First-principles data

C1 N1 Th1 (space group C2/m, no. 12), -2% biaxial strain in the (100) plane by r2SCAN => cell length a 7.126 Å, cell parameter along the b axis 3.892 Å, lattice parameter c 7.221 Å, crystal density 8.603 g/cm3, mean distance to the closest neighbouring atom 1.989 Å, minimum distance from C to its nearest neighbors 1.251 Å
tetragonal CaTiO3 (space group I4/mcm, no. 140) by PBE => cell length a 5.409 Å, lattice parameter c 7.829 Å, crystal density 3.942 g/cm3, mean distance to the closest neighbouring atom 2.057 Å, minimum distance from Ti to its nearest neighbors 1.957 Å, largest Ti–ligand distance in the first coordination shell 1.965 Å; vs lab value: a = 5.498, c = 7.783 Å (tetragonal I4/mcm, high-temperature phase, above 1498 K transition); CaTiO3 (perovskite, Pnma): density = 4.01 g/cm³ (specific gravity)
Pt4 S3 Se4 Te1 (space group P3m1, no. 156) by PBEsol => cell length a 7.443 Å, lattice parameter c 4.917 Å, crystal density 9.292 g/cm3, mean distance to the closest neighbouring atom 2.461 Å
Ge4 Ni7 Pd1 Si4 (space group Pm, no. 6), +0.75% biaxial strain in the (001) plane by PBE => cell length a 5.857 Å, cell parameter along the b axis 3.425 Å, lattice parameter c 10.72 Å, crystal density 7.104 g/cm3, mean distance to the closest neighbouring atom 2.344 Å, minimum distance from Si to its nearest neighbors 2.297 Å
O8 Si3 Ti1 (space group R3m, no. 160), -4.5% uniaxial strain along [1-100] by PBEsol => cell length a 5.230 Å, lattice parameter c 27.21 Å, crystal density 1.948 g/cm3, mean distance to the closest neighbouring atom 1.623 Å, minimum distance from Ti to its nearest neighbors 1.751 Å, largest Ti–ligand distance in the first coordination shell 1.817 Å
Ge1 N4 Sn2 (space group Pm, no. 6), at 2 GPa by PBEsol => cell length a 8.399 Å, cell parameter along the b axis 3.290 Å, lattice parameter c 8.384 Å, crystal density 5.976 g/cm3, mean distance to the closest neighbouring atom 1.933 Å, minimum distance from Sn to its nearest neighbors 1.996 Å
Au1 In2 Pd9 (space group Cmmm, no. 65), at 6 GPa by r2SCAN => cell length a 5.583 Å, cell parameter along the b axis 16.73 Å, lattice parameter c 3.950 Å, crystal density 12.46 g/cm3, mean distance to the closest neighbouring atom 2.784 Å, mean bond length between the Pd site and its 12 nearest neighbours 2.791 Å
Ir1 Te2 (space group C2/m, no. 12), -1% biaxial strain in the (001) plane by r2SCAN => cell length a 19.86 Å, cell parameter along the b axis 3.989 Å, lattice parameter c 5.464 Å, crystal density 10.30 g/cm3, mean distance to the closest neighbouring atom 2.630 Å, minimum distance from Te to its nearest neighbors 2.600 Å; vs lab value: Ir1 Te2 (C2/m): a = 19.945, b = 3.996, c = 5.313 Å (powder XRD, on the paper's own axes); unstrained Ir1 Te2 (P-3m1): density = 10.3 g/cm³ (X-ray density)
Al1 Au1 O6 Zr2 (space group Pmm2, no. 25), at 5 GPa by PBEsol => cell length a 3.533 Å, cell parameter along the b axis 8.919 Å, lattice parameter c 4.028 Å, crystal density 6.573 g/cm3, mean distance to the closest neighbouring atom 1.970 Å, mean bond length between the Zr site and its 5 nearest neighbours 2.022 Å
Mo1 W1 (space group Amm2, no. 38), -1.5% uniaxial strain along [010] by PBEsol => cell length a 4.463 Å, cell parameter along the b axis 3.095 Å, lattice parameter c 13.38 Å, crystal density 15.08 g/cm3, mean distance to the closest neighbouring atom 2.711 Å, minimum distance from W to its nearest neighbors 2.708 Å
TiFe3Co2 (space group Cmmm), -2% biaxial strain in the (010) plane by PBE (remark: doubtful) => cell length a 3.924 Å, cell parameter along the b axis 12.36 Å, lattice parameter c 2.892 Å, crystal density 7.892 g/cm3, mean distance to the closest neighbouring atom 2.438 Å, minimum distance from Co to its nearest neighbors 2.438 Å
HfTiN2 (space group P4/mmm) by PBE => cell length a 3.126 Å, lattice parameter c 13.21 Å, crystal density 9.817 g/cm3, mean distance to the closest neighbouring atom 2.133 Å, minimum distance from N to its nearest neighbors 2.041 Å, largest N–ligand distance in the first coordination shell 2.342 Å
MnTiO3 (space group R3c), +3% biaxial strain in the (0001) plane by r2SCAN => cell length a 5.330 Å, lattice parameter c 13.45 Å, crystal density 4.540 g/cm3, mean distance to the closest neighbouring atom 1.936 Å, minimum distance from Ti to its nearest neighbors 1.883 Å, largest Ti–ligand distance in the first coordination shell 1.883 Å; vs lab value: unstrained MnTiO3 (LiNbO3 structure (MnTiO3-II), R3c): density = 4.68 g/cm³; unstrained MnTiO3 (R3c): a = 5.205, c = 13.7 Å
Al1 B7 P8 (space group Imm2, no. 44) by PBE+D3(BJ) => cell length a 3.270 Å, cell parameter along the b axis 27.38 Å, lattice parameter c 5.763 Å, crystal density 2.256 g/cm3, mean distance to the closest neighbouring atom 1.881 Å, minimum distance from Al to its nearest neighbors 2.064 Å
Co1 Pd1 (space group C2/m, no. 12), -0.5% biaxial strain in the (100) plane by PBE => cell length a 8.983 Å, cell parameter along the b axis 2.668 Å, lattice parameter c 4.548 Å, crystal density 10.36 g/cm3, mean distance to the closest neighbouring atom 2.533 Å, minimum distance from Co to its nearest neighbors 2.459 Å
Ge4 Ni1 Pd1 Pt2 (space group Pm, no. 6), -4.5% uniaxial strain along [001] by PBEsol => cell length a 5.681 Å, cell parameter along the b axis 3.698 Å, lattice parameter c 5.777 Å, crystal density 11.57 g/cm3, mean distance to the closest neighbouring atom 2.437 Å, minimum distance from Ge to its nearest neighbors 2.399 Å